DFT results

Ga3Al3AsP5 (P1, No. 1), under an applied pressure of 0.5 GPa
functional: LDA
calculated E_gap: 1.39 eV

Mo4SeTe7 (Pm, No. 6), uniaxial strain ∥ [100]: +0.5%
functional: PBE+D3(BJ)
calculated E_gap: 0.00 eV

AgLaI4 (Pmc21, No. 26)
functional: SCAN
mh* (harmonic average over directions): 1.722 m0

BiSbSe2Te (R3m), +1.5% biaxial strain in the (0001) plane
functional: PBE+D3(BJ)
V/N: 29.3 A^3/atom

CoNi5Al6 (P2/m), -2.4% biaxial strain in the (001) plane
functional: EAM (force field)
strain energy Es: 10.60 meV per atom
mean in-plane normal stress in the tension-positive convention: -6.121 GPa

half-Heusler NiMnSb
functional: PBE
elastic constant C11: 163.5 GPa
elastic constant C12: 74.65 GPa
elastic constant C44: 52.27 GPa
Hill-averaged Poisson ratio: 0.297
longitudinal sound velocity vl (polycrystalline): 4.786 km/s
aggregate shear-wave velocity VS: 2.572 km/s

heazlewoodite (trinickel disulphide)
functional: MS2
density of states N(E) averaged over approximately EF ± 0.2 eV: 0.406 states/eV per atom

hafnium(IV) silicate (F-43m, No. 216)
functional: GW (G0W0 from PBE)
calculated lowest direct band-gap energy E_dir: 7.034 eV

bismuth sulphide (R-3m, No. 166)
functional: PET-OMat-S (machine-learned potential)
V/N: 24.2 A^3/atom
experimental value: Bi2S3 (Pnma): volume 25.36 Å³/atom (diffraction)

dipotassium telluride (Fm-3m, No. 225), under an applied pressure of 2 GPa
functional: GW (G0W0 from LDA)
calculated E_gap: 3.83 eV

Ta2NbMo2C5 (I4/mmm, No. 139), -3% biaxial (001) strain at constant perpendicular cell length
functional: PBE
calculated E_gap: 0.00 eV

rock salt magnesium monoxide, uniaxial strain ∥ [111]: +2%
functional: LDA
mean electronic dielectric constant ε∞: 3.231
mean long-wavelength refractive index: 1.798
optical birefringence (extraordinary minus ordinary): 0.011
experimental value: unstrained MgO (Fm-3m): electronic permittivity 2.95 (table mostly at 300 K), refractive index 1.74 (at 589 nm)